DFT results

According to GGA-PBEsol, Cd₂SnSe₄ (Fmm2) has a mean atomic volume of 28.7 Å3/atom.
According to r²SCAN+rVV10, In₄GeS₃ (Pmmn) has a mean atomic volume of 25.4 Å3/atom.
At the PET-OMat-S (machine-learned potential) level, Y₂NiF₈ (C2/m) shows a mean atomic volume of 13.4 Å3/atom.
According to r²SCAN, CaMnFeSi₂ (I4̄m2) has a mean atomic volume of 15.8 Å3/atom.
According to r²SCAN, BaMg (Pmma) has a mean atomic volume of 42.0 Å3/atom.
According to r²SCAN, Ca₄PdIn (C2/c) has a mean atomic volume of 30.5 Å3/atom.
At the GGA-PBEsol level, CsNaMg₂Bi₂ (P4mm) shows a mean atomic volume of 35.2 Å3/atom.
According to GGA-PBEsol, Sc₂RuIn (P4/mmm) has a mean atomic volume of 18.8 Å3/atom. When it is measured, the volume is 19.23 Å³/atom (293 K, diffraction).